First-principles data

crystal  symmetry  case  method  remark  result  observed
AsSbSeTe<sub>2</sub>  #160  free-standing 2D crystal, 2 layers thick  PET-OMAD-S+D3(BJ) (machine-learned potential)  -  energy of cleavage 0.77 J/m2  -
rock salt NaBr  #225  -  HSE06@PBE  -  computed maximum gap around the Fermi energy 5.351 eV; computed HOMO-LUMO energy gap ΔE<sub>HL</sub> 5.351 eV  band gap 7.1 eV
InGaSe<sub>3</sub>  #160  -  PET-OMat-S+D3(BJ) (machine-learned potential)  -  volume 25.4 Å^3/atom  -
TiCd  #129  (100)-oriented surface, d<sub>slab</sub> = 4.3 Å  PBEsol  -  electron work function 3.89 eV  -
ordered W<sub>0.5</sub>Mo<sub>0.5</sub>Al<sub>5</sub>  #149  neutral W<sub>Al</sub> center (site 4 of 5), 36-atom host supercell, chemical potentials taken from the elemental phases  PBEsol  doubtful: it includes the strain energy of another functional's geometry  formation energy 1.05 eV  -
Hf<sub>5</sub>ZrN<sub>6</sub>  #157  -  PBE  -  a-axis lattice constant 5.482 Å; c 5.459 Å  -
WSSe  #187  -  PBE0@PBE  -  computed maximum gap around the Fermi energy 2.005 eV; computed HOMO-LUMO energy gap ΔE<sub>HL</sub> 2.005 eV  WSSe (P3m1): optical gap 1.89 eV (film, 1 layer, 4 K, reflectance contrast and photoluminescence)
GeSb<sub>2</sub>SeTe<sub>3</sub>  #160  free-standing 2D crystal, 1 monolayer  r²SCAN  doubtful  EA 4.04 eV  -
AuCuSn<sub>2</sub>  #58  (001)-oriented surface, d<sub>slab</sub> = 6.5 Å  PBE  -  mean distance to the closest neighbouring atom 2.710 Å; separation of the film's two opposite outermost atomic planes 4.457 Å; minimum distance between any two atoms 2.661 Å  -
TiIrSi2  -  (100) film, about 8 Å thick (on the ordered crystal's own axes), with Co for the outermost Ir  PBEsol  -  average DOS within approximately ±0.2 eV of the Fermi level 0.653 states/eV per atom  -
Si<sub>5</sub>C  #119  N<sub>C</sub> center, 1 in every 5 substituted  PET-OMat-S (machine-learned potential)  -  substitution energy E<sub>sub</sub> -0.49 eV  -
Sb2SSeTe  Pm, No. 6  free-standing 2D crystal, 1 layer  PBE+D3(BJ)  -  mean distance to the closest neighbouring atom 2.757 Å; thickness between the outermost atoms 7.326 Å; a-axis lattice constant 4.040 Å; b-axis length 6.984 Å  -
PdAg<sub>2</sub>ZnAl<sub>4</sub>  #38  -  PBEsol  -  ΔH<sub>f</sub> -0.22 eV atom⁻¹  -
Ba2Sr2MoRuO8  C2  Y(Sr) defect (site 1 of 2), 1 in 6  r²SCAN  -  total magnetic moment per cell 1 μ_B; max. atomic spin moment m<sub>s</sub> 0.481 μ_B  -
In<sub>2</sub>GaSb<sub>3</sub>  #156  neutral Vac<sub>Sb</sub> center (next to 1 Ga and 3 In), 24-atom host supercell, chemical potentials taken from the elemental phases  PET-OMat-S (machine-learned potential)  -  formation energy 1.99 eV  -
ordered SbSn<sub>0.75</sub>Ge<sub>1.25</sub>  #3  -  PBE  -  volume 25.1 Å^3/atom  -
orthorhombic GeS  Pnma  sheet, 2 layers  HSE06@PBE  -  computed band gap 2.05 eV  GeS (Pnma): band gap 1.6 eV (nanostructure, 60 layers, absorption edge)
In2Ga2As3Sb  P1  neutral Sb-on-As antisite (site 2 of 3), 32-atom cell, from the pure elements  PET-OMat-S (machine-learned potential)  -  formation energy 0.38 eV  -
ordered Ga<sub>0.5</sub>Al<sub>0.5</sub>  #166  Hg<sub>Ga</sub> center, 1 in every 25 substituted  PBEsol  -  a-axis lattice constant 2.876 Å; c 14.34 Å; average distance from the dopant site to its 12 nearest neighbors 2.933 Å; atomic volume change ΔΩ/Ω<sub>0</sub> 0.824 %  -
CdAs  #61  (010)-oriented surface, d<sub>slab</sub> = 11.7 Å  PBEsol  -  surface energy per unit area 0.54 J/m2  -
Na<sub>3</sub>BSeS<sub>2</sub>  #15  -  PBEsol  -  ΔH<sub>f</sub> -0.89 eV atom⁻¹  -
SnO  Pmn21  sheet, 1 layer  PBE+D3  -  energy of cleavage 0.37 J/m2  -
In<sub>3</sub>GaTe<sub>2</sub>Se<sub>2</sub>  #156  Al<sub>In</sub> center (next to 1 In and 3 Se), 1 in every 12 substituted  LDA  -  substitution energy E<sub>sub</sub> -0.33 eV  -
Cu<sub>3</sub>Ga  #194  neutral H<sub>i</sub> center, 24-atom host supercell, Ga-rich regime  PET-OMat-S (machine-learned potential)  -  formation energy 0.80 eV  -
LiMg<sub>2</sub>Pt  #225  (110)-oriented surface, d<sub>slab</sub> = 11.3 Å  LDA  -  electron work function 4.01 eV  -
triclinic Mg<sub>2</sub>B<sub>2</sub>O<sub>5</sub>  -  -  PBE0@PBE  -  computed maximum gap around the Fermi energy 7.727 eV; computed HOMO-LUMO energy gap ΔE<sub>HL</sub> 7.727 eV  -
PtMn  P4/mmm  -  PBE  -  average DOS within approximately ±0.4 eV of the Fermi level 0.502 states/eV per atom; spin polarization near E<sub>F</sub> -10.91 %; max. atomic spin moment m<sub>s</sub> 3.864 μ_B; orientationally averaged unscreened plasma frequency 5.848 eV; unscreened plasma energy in the basal plane 5.051 eV; free-carrier plasma energy in the c direction 7.181 eV  ordered moment 4.3 μB (for Mn, neutron diffraction)
antifluorite Na<sub>2</sub>S  #225  (111)-oriented surface, d<sub>slab</sub> = 15.1 Å  PBE  -  EA 1.57 eV  -
ordered W<sub>0.75</sub>Mo<sub>0.25</sub>  #65  (010)-oriented surface, d<sub>slab</sub> = 4.4 Å  LDA  -  computed band gap 0.00 eV  -
In<sub>2</sub>CS  #156  (11-20)-oriented surface, d<sub>slab</sub> = 7.6 Å  LDA  doubtful: it includes the strain energy of another functional's geometry  surface energy per unit area 0.95 J/m2  -
HfSSe  P3m1  -  LDA  -  volume 22.0 Å^3/atom  -
mullite-type Bi<sub>2</sub>Al<sub>4</sub>O<sub>9</sub>  -  neutral Vac<sub>O</sub> center (site 3 of 4), supercell of 30 atoms  r²SCAN  -  computed maximum gap around the Fermi energy 1.884 eV; computed HOMO-LUMO energy gap ΔE<sub>HL</sub> 1.884 eV  -